Compound & Space group & Functional & V/N [Å³ per atom] & measured \\
\hline
NbON & Pca21 & r²SCAN & 10 & NbON (P21/c): volume 10.65 Å³/atom (diffraction) \\
AlV₂B₆ & C2/m, #12 & GGA-PBE & 8 & - \\
Mg3N2 & P-4m2 & r²SCAN & 13 & - \\
Fe₄O₅ & Cmcm, #63 & r²SCAN+U & 10 & volume 9.94 Å³/atom (diffraction) \\